Simulation summary

crystal & symmetry & system & method & remark & result & measured \\
\hline
Ca2HfVN4 & P2/m & - & DFT-r2SCAN & doubtful: a missing or small moment may come from starting with too little spin, or none & density 6.383 g/cm^3; mean NN distance 2.197 Å; a-axis length 5.458 Å; unit cell dimension b 3.170 Å; c 5.786 Å; average V-site bond length (6 nearest neighbors) 2.122 Å & - \\
CdCu$_{6}$In & P-6m2, #187 & - & DFT (LDA) & doubtful & D(E) averaged from about 0.2 eV below to about 0.2 eV above E$_{F}$ 0.303 states/eV per atom & - \\
RbIO$_{3}$ & R3m, #160 & at the lattice parameters of KIO$_{3}$ & DFT-HSE06 & - & calculated band-gap energy 3.69 eV & unstrained RbIO3 (R3m): optical gap 4.0 eV (at an unstated temperature) \\
MgPbSn$_{4}$SeS$_{5}$ & Pm, #6 & - & MACE-MPA-0 (machine-learned potential) & doubtful: the cell and its end members may not have kept one structure & MgPbSn$_{4}$Se$_{6}$–MgPbSn$_{4}$S$_{6}$ mixing energy (P2/m endmembers as reference) -1.818 meV atom⁻¹ & - \\